With MACE-MPA-0 (machine-learned potential), we obtain for LaYSc2O6 (R32) (remark: without LO-TO splitting) a top zone-centre optical mode of 664 1/cm.

Calculations on MgZn3S4 (P3m1) with HSE yield a calculated band-gap energy of 3.58 eV. Experimentally, Zn0.75Mg0.25S (alloy, P63mc) has a band gap of 3.95 eV (film, 300 K, optical transmission).